First-principles data

DFT (PBE) predicts that a N-phase sodium niobium oxide(11$\bar{2}$0) slab (8.2 Å film) (remark: doubtful: it includes the strain energy of another functional's geometry) has a surface formation energy of 0.97 J/m2.

RPBE gives a L10 AgAu(101) slab (9.6 Å film) a surface formation energy of 0.78 J/m2.

DFT (PBEsol) gives a HfTa(11$\bar{2}$0) slab in #166 (9.1 Å film) a surface formation energy of 2.06 J/m2.

PBE+U predicts that a brookite titania(010) slab (4.6 Å film) (remark: doubtful: it includes the strain energy of another functional's geometry) has a surface formation energy of 0.94 J/m2. In experiments on TiO2 (brookite, Pbca), the mean surface energy is 1 J/m² (calorimetry).

WC predicts that an ordered Zr$_{0.5}$Ti$_{0.5}$O$_{2}$(001) slab in #13 (10.2 Å film) (remark: doubtful: it includes the strain energy of another functional's geometry) has a surface formation energy of 1.08 J/m2.

PET-OMAD-S (machine-learned potential) gives a fcc platinum(111) slab (6.8 Å film) a surface formation energy of 1.63 J/m2. Experimentally, Pt (Fm-3m) has a mean surface energy of 2.49 J/m² (by extrapolating the liquid's surface tension to 0 K).

DFT-LDA gives a Sn$_{2}$GeSeTe$_{2}$(11$\bar{2}$0) slab in #156 (6.4 Å film) (remark: doubtful: it includes the strain energy of another functional's geometry) a surface formation energy of 0.54 J/m2.

DFT (PBE) predicts that the (100) surface of PtPdGeSi in Pmn21 (7.2 Å film) (remark: doubtful: it includes the strain energy of another functional's geometry) has a surface formation energy of 1.27 J/m2.

DFT (PBE) predicts that the (101) surface plane of paratellurite (tellurium(IV) oxide) (8.1 Å film) (remark: doubtful: it includes the strain energy of another functional's geometry) has a surface formation energy of 0.24 J/m2.

revTPSS gives a Pb$_{4}$SnS$_{2}$Se$_{3}$(11$\bar{2}$0) slab in #166 (4.3 Å film) (remark: doubtful: it includes the strain energy of another functional's geometry) a surface formation energy of 0.22 J/m2.

DFT (PBEsol) predicts that the (110) surface plane of argutite (germanium oxide) (15.7 Å film) has a surface formation energy of 1.06 J/m2.

DFT (PBE) predicts that an ordered Hf$_{0.5}$Ti$_{0.5}$B(100) slab in #31 (9.4 Å film) (remark: doubtful: it includes the strain energy of another functional's geometry) has a surface formation energy of 2.90 J/m2.

DFT (PBEsol) gives the (11-20) surface of CdSiCTe in R3m (5.8 Å film) a surface formation energy of 0.55 J/m2.

DFT-LDA predicts that a RuGa$_{3}$(100) slab in #136 (12.8 Å film) has a surface formation energy of 2.24 J/m2.

r2SCAN+SOC predicts that a barium silicide(11$\bar{2}$0) slab in #191 (8.2 Å film) (remark: doubtful: it includes the strain energy of another functional's geometry) has a surface formation energy of 0.35 J/m2.

DFT (PBE) gives a Mg$_{2}$CdO$_{3}$(010) slab in #71 (8.9 Å film) (remark: doubtful: it includes the strain energy of another functional's geometry) a surface formation energy of 0.55 J/m2.